Computed values

Crystal & Space group & Case & observed & Functional & Remark & Volume per atom [Å3/atom] \\
\hline
MgZn5S3Te3 & P3m1 & - & - & GGA-PBEsol & - & 24.1 \\
Ta5Mn & Cmmm, No. 65 & -4.5% biaxial strain in the (001) plane & - & r²SCAN & - & 16.1 \\
LiScTe2 & Imm2, No. 44 & - & - & r2SCAN+D3(BJ) & - & 25.2 \\
LaTa2Ge2 & I4/mmm, No. 139 & -0.75% biaxial strain in the (100) plane & - & r²SCAN & - & 20.6 \\
germanium selenide & P63mc, No. 186 & - & GeSe (Pnma): volume = 22.57 Å³/atom (diffraction) & r2SCAN+rVV10 & - & 28.0 \\
PtCu15 & P-6m2 & - & - & optPBE-vdW & - & 12.5 \\
WTa3Se8 & P-6m2, No. 187 & - & - & r2SCAN+D3(BJ) & - & 21.8 \\
Ti2PtNiSi2 & R3m & -1.2% uniaxial strain along [11-20] & - & r²SCAN & - & 15.5 \\
CaZrNb2O8 & I-4m2, No. 119 & - & - & r²SCAN & - & 13.9 \\
RePt3O6 & Cmmm, No. 65 & - & - & HSE & - & 11.2 \\
MnRhBi3 & Cmmm, No. 65 & - & - & GGA-PBEsol & doubtful: it relaxed to a cell whose proportions differ from the given one's by over 8% & 24.0 \\
V3W2 & C2/m & - & - & GGA-PBEsol & - & 14.0 \\
Nb2PtCo3 & R-3m, No. 166 & - & - & MACE-MPA-0 (machine-learned potential) & - & 13.8 \\
AgZn5 & Cmmm, No. 65 & - & - & r²SCAN & - & 14.6 \\
RbYbSe2 & P63/mmc, No. 194 & - & - & GGA-PBEsol & - & 28.6 \\
Ta2In3 & P4/m & - & - & r²SCAN & - & 19.9 \\
NbWRuNi5 & Pmm2, No. 25 & -1% biaxial strain in the (001) plane & - & GGA-PBEsol & - & 12.1 \\
dizirconium silicide & I4/mcm, No. 140 & -2.4% uniaxial strain along [110] & unstrained Zr2Si (I4/mcm): volume = 19.29 Å³/atom (diffraction) & r²SCAN & - & 19.2 \\
Ti5Cu6Al & Immm & -0.8% biaxial strain in the (010) plane & - & r²SCAN & - & 14.0 \\
BeSe2 & Pnnm, No. 58 & - & - & r²SCAN & - & 17.8 \\
Ta2Zn & Fmmm, No. 69 & +1% uniaxial strain along [010] & - & GGA-PBEsol & - & 16.5 \\
Ga5AlP4As2 & Cm, No. 8 & - & - & PET-OMat-S (machine-learned potential) & - & 21.8 \\
Ta3W3Ti2 & Immm, No. 71 & at 16 GPa & - & r²SCAN & - & 15.7 \\
Rb2Sc2Bi2Se & I4/mmm & - & - & PET-OMat-S (machine-learned potential) & - & 35.8 \\
zinc-blende ZnSe & F-43m & - & volume = 22.76 Å³/atom (diffraction) & GGA-PBEsol & - & 22.4 \\
C6H6N4O2 & P-1, No. 2 & -2% biaxial strain in the (100) plane & unstrained C6H6N4O2 (P-1): volume = 9.31 Å³/atom (153 K, diffraction) & rVV10 & - & 8.9 \\
Cu5SnSi & P4/mmm, No. 123 & - & - & GGA-PBEsol & - & 13.7 \\
LiZrNiIn & P4/nmm & - & - & SG4 & - & 16.5 \\
Cu4P3S4 & P-1, No. 2 & -0.8% biaxial strain in the (001) plane & - & GGA-PBEsol & - & 17.5 \\
Ge6O & P-31m, No. 162 & - & - & GGA-PBEsol & - & 17.0 \\
Sr2BiSbO4BrCl & Pm, No. 6 & - & - & WC & - & 21.8 \\
CH4P2Te & P21212, No. 18 & at 0.5 GPa & - & HSE06+D3 & - & 17.3 \\